First-principles data

Within r2SCAN+rVV10, Rb$_4$MgCl$_6$ (space group R$\bar{3}$c, No. 167) is found to have a strongest Raman line above 50 cm⁻¹ of 213 cm⁻¹, a scattering efficiency of the strongest Raman line above 50 cm⁻¹ of 15.0 10⁻⁹ per cm and steradian, a scattering efficiency of all the Raman lines above 50 cm⁻¹, longitudinal ones aside of 34.8 10⁻⁹ per cm and steradian, a share of the strongest Raman line in the spectrum's area of 43 % and a highest vibration at Γ, without the longitudinal shift of 258 cm⁻¹.
h-yttrium indium oxide was studied in DFT (r2SCAN), where its strongest Raman line above 50 cm⁻¹ equals 605 cm⁻¹, its scattering efficiency of the strongest Raman line above 50 cm⁻¹ equals 154.5 10⁻⁹ per cm and steradian, its scattering efficiency of all the Raman lines above 50 cm⁻¹, longitudinal ones aside equals 383.2 10⁻⁹ per cm and steradian, its share of the strongest Raman line in the spectrum's area equals 40 % and its highest vibration at Γ, without the longitudinal shift equals 640 cm⁻¹. In the lab, YInO3 (P63cm) shows a highest zone-centre phonon of 611 cm⁻¹ (powder, 295 K, Raman).
Dy4Te3S4 (space group C2/m) was studied in DFT (r2SCAN), where its strongest Raman line above 50 cm⁻¹ equals 188 cm⁻¹, its scattering efficiency of the strongest Raman line above 50 cm⁻¹ equals 22653.7 10⁻⁹ per cm and steradian, its scattering efficiency of all the Raman lines above 50 cm⁻¹, longitudinal ones aside equals 38057.7 10⁻⁹ per cm and steradian, its share of the strongest Raman line in the spectrum's area equals 60 % and its highest vibration at Γ, without the longitudinal shift equals 323 cm⁻¹.